Simulation summary

HSEsol gives Hg26SiCS26 [F-43m] (no spin) a volume of 24.7 Å³/atom.

r²SCAN gives Al35CmN36 [P3m1, trigonal] a volume of 10.6 Å³/atom.

r²SCAN predicts that Na2Se2O5 [P21/m, monoclinic] has a volume of 15.2 Å³/atom.

r²SCAN gives Hf3Ta2C5 [R-3m, rhombohedral] a volume of 11.9 Å³/atom.

r²SCAN predicts that CaIr2Si2 [P4/nmm, tetragonal] has a volume of 16.7 Å³/atom.

When Ba2CuWO6 (I4/m) is measured, the volume is 13.37 Å³/atom (diffraction). r2SCAN+U predicts that Ba2CuWO6 [I4/mmm, tetragonal] has a volume of 13.5 Å³/atom.

r²SCAN predicts that Sc3V11C12 [C2/m, monoclinic] has a volume of 10.2 Å³/atom.

r²SCAN gives Sr3Al2As4 [C2/c, monoclinic] a volume of 27.0 Å³/atom.

r2SCAN+rVV10 predicts that MgHg4S5 [I-4m2] has a volume of 24.9 Å³/atom.

r²SCAN gives MgZrN2 [P3m1, trigonal] a volume of 12.7 Å³/atom.

r²SCAN gives PtTh2N2 [P-3m1] a volume of 19.7 Å³/atom.

r²SCAN gives Mo3As [P4/nmm, tetragonal] a volume of 15.8 Å³/atom.

r²SCAN predicts that TlGa15As16 [I-43m, cubic] has a volume of 23.2 Å³/atom.

B3LYP gives Nb6As2S7 [P-62m, hexagonal] a volume of 18.9 Å³/atom.

r²SCAN gives Pd3Zn10 [I-42m] a volume of 14.2 Å³/atom.

r²SCAN predicts that Pt2CuB [Pnma, orthorhombic] has a volume of 12.5 Å³/atom.

r²SCAN predicts that NaSrGaO3 [Pna21, orthorhombic] has a volume of 15.0 Å³/atom.

r²SCAN gives TlScW2O8 [P2/c, monoclinic] a volume of 13.6 Å³/atom.

LDA gives La5Sn3Se [P63/mcm, hexagonal] a volume of 29.8 Å³/atom.

r²SCAN gives Sc2CrO6 [I-42m, tetragonal] a volume of 11.5 Å³/atom.

GGA-PBEsol predicts that Al5Mo7N14 [Cmcm, orthorhombic] has a volume of 9.5 Å³/atom.

r²SCAN predicts that Ni2RhP2 [Cmcm, orthorhombic] has a volume of 13.3 Å³/atom.

r²SCAN gives Tb5NiBi2 [Pnma, orthorhombic] a volume of 27.7 Å³/atom.

r2SCAN+rVV10 gives Ni6P2S [P-62m] a volume of 10.9 Å³/atom.

GGA-PBEsol predicts that Zr2Ru3Si [P63/mmc, hexagonal] has a volume of 15.6 Å³/atom.

r²SCAN gives ThCr2Si2-type BaPd2As2 [I4/mmm, tetragonal] a volume of 21.3 Å³/atom.

r²SCAN predicts that ordered Sr0.5Ca0.5Rh2 [P-3m1, trigonal] has a volume of 18.2 Å³/atom.

r²SCAN gives antiperovskite MnFe3N a volume of 11.2 Å³/atom.

As measured, Ni2B (I4/mcm) has a volume of 8.82 Å³/atom (diffraction). r²SCAN gives Ni2B [Pa-3, cubic] a volume of 9.3 Å³/atom.

HSEsol gives Tl3InTiGeO10 [P21/m, monoclinic] a volume of 11.9 Å³/atom.

r2SCAN+rVV10 predicts that ZnReO3F3 [Pmn21, orthorhombic] has a volume of 14.4 Å³/atom.

r2SCAN+U gives MnGe7V8O32 [Fmm2, orthorhombic] a volume of 9.6 Å³/atom.